First-principles data

* Mg$_2$CdHgSe$_4$ in P3m1, no. 156, Li dopant on a Cd site, 1 of 4 replaced: DFT-r2SCAN a-axis lattice constant 4.255 Å, lattice parameter c 13.95 Å, doped-site bond distance d$_{avg}$, averaged over the 4 nearest neighbours 2.527 Å, relative change in volume per atom -1.465 %
* Sr$_2$Cu$_3$O$_5$ in Cmmm, no. 65, Ca dopant on a Sr site, 1 of 8 replaced: DFT-r2SCAN a-axis lattice constant 3.900 Å, b lattice parameter 19.35 Å, lattice parameter c 3.439 Å, doped-site bond distance d$_{avg}$, averaged over the 8 nearest neighbours 2.537 Å, relative change in volume per atom -1.329 %
* PdSi3P4 in I-42m: DFT-r2SCAN a-axis lattice constant 5.261 Å, lattice parameter c 10.52 Å
* InAl$_2$P$_2$Sb in Cm, no. 8: DFT-r2SCAN a-axis lattice constant 13.60 Å, b lattice parameter 4.130 Å, lattice parameter c 5.850 Å, lattice parameter β (conventional cell) 115.0 deg
* scheelite SrWO$_4$, Pt dopant on a W site, 10% Pt-doped: DFT-HSE06 a-axis lattice constant 5.442 Å, lattice parameter c 11.99 Å, doped-site bond distance d$_{avg}$, averaged over the 4 nearest neighbours 1.830 Å, relative change in volume per atom -0.228 %
* Cu7Sn in Fm-3m, Bi substituting for Sn, 1 in 4: DFT-r2SCAN a-axis lattice constant 7.455 Å, doped-site bond distance d$_{avg}$, averaged over the 12 nearest neighbours 2.679 Å, relative change in volume per atom 1.381 %
* Ti$_3$TaC in C2/m, no. 12, O dopant on a C site, 1 of 6 replaced: DFT-r2SCAN a-axis lattice constant 9.685 Å, b lattice parameter 4.224 Å, lattice parameter c 8.162 Å, doped-site bond distance d$_{avg}$, averaged over the 6 nearest neighbours 2.099 Å, relative change in volume per atom -0.598 %
* Sc$_3$Ru$_2$PdIn$_3$ in P$\bar{6}$2m, no. 189: DFT-r2SCAN a-axis lattice constant 7.613 Å, lattice parameter c 3.388 Å, mass density 7.692 g/cm³, average nearest-neighbor distance ⟨d$_{NN}$⟩ 2.781 Å, shortest interatomic distance 2.710 Å
* Cd$_2$SeTe in Cm, no. 8: DFT-r2SCAN a-axis lattice constant 30.33 Å, b lattice parameter 4.493 Å, lattice parameter c 7.764 Å, lattice parameter β (conventional cell) 104.8 deg
* Hf$_4$C$_3$S in R$\bar{3}$m, no. 166: DFT-r2SCAN a-axis lattice constant 3.355 Å, lattice parameter c 33.96 Å
* ErAgW$_2$O$_8$ in C2/m, no. 12: DFT-PBEsol a-axis lattice constant 9.814 Å, b lattice parameter 10.69 Å, lattice parameter c 7.141 Å; vs lab value: a = 9.86, b = 10.67, c = 7.2 Å (diffraction, on the paper's own axes)
* In$_3$Se$_2$S in P3m1, no. 156, As dopant on a Se site (site 1 of 4), 1 of 12 replaced: r²SCAN+D3(BJ) a-axis lattice constant 3.999 Å, lattice parameter c 24.57 Å, doped-site bond distance d$_{avg}$, averaged over the 3 nearest neighbours 2.574 Å, relative change in volume per atom -0.280 %
* Ca$_2$GeO$_4$ in Fddd, no. 70, B dopant on a Ge site, 1 of 4 replaced: DFT-r2SCAN a-axis lattice constant 6.219 Å, b lattice parameter 9.959 Å, lattice parameter c 12.17 Å, doped-site bond distance d$_{avg}$, averaged over the 4 nearest neighbours 1.488 Å, relative change in volume per atom -3.387 %
* AgAlSnSe4 in I-4, P substituting for Se, 1 in 20: DFT-HSE06 a-axis lattice constant 6.006 Å, lattice parameter c 10.74 Å, doped-site bond distance d$_{avg}$, averaged over the 3 nearest neighbours 2.438 Å, relative change in volume per atom -0.145 %
* WMnGa<sub>2</sub>O<sub>8</sub> in Cmmm, no. 65, Hg<sub>Ga</sub>, substituted fraction x = 1/8: DFT-r2SCAN a-axis lattice constant 6.348 Å, b lattice parameter 6.735 Å, lattice parameter c 5.877 Å, doped-site bond distance d$_{avg}$, averaged over the 6 nearest neighbours 2.165 Å, relative change in volume per atom 2.844 %
* La$_2$ScAlO$_6$ in P2$_1$/c, no. 14, Ge dopant on an Al site, 1 of 4 replaced: DFT-r2SCAN a-axis lattice constant 5.579 Å, b lattice parameter 5.588 Å, lattice parameter c 9.650 Å, doped-site bond distance d$_{avg}$, averaged over the 6 nearest neighbours 1.992 Å, relative change in volume per atom 1.762 %